Computed values

Nb7Mo (No. 123), -0.75% isotropic strain within the (110) plane by HSE06 => calculated band gap Eg 0.0 eV
GeI2 (No. 186), using the GeAt2 cell parameters by PBEsol => calculated band gap Eg 1.9 eV; vs observed: unstrained GeI2 (P-3m1): band gap = 2.59 eV (optical measurement)
Sc3AlN4 (No. 10) by HSE06 => calculated band gap Eg 1.3 eV
RuIr (No. 51) by BLYP => calculated band gap Eg 0.0 eV
RbLiH2Br2Cl2 (No. 5), C2 site ordering, fraction of unlike pairs = 67% by TPSSh => calculated band gap Eg 5.7 eV
BaScAgSe3 (No. 11), +1.6% isotropic strain within the (001) plane by LAK => calculated band gap Eg 1.1 eV
Ti2Ir3CuSi4 (No. 115), using the Zr2Ir3CuSi4 cell parameters by HSEsol => calculated band gap Eg 0.0 eV
C24H20Si (No. 114) by non-SCC DFTB+LJ (tight binding) => calculated band gap Eg 5.2 eV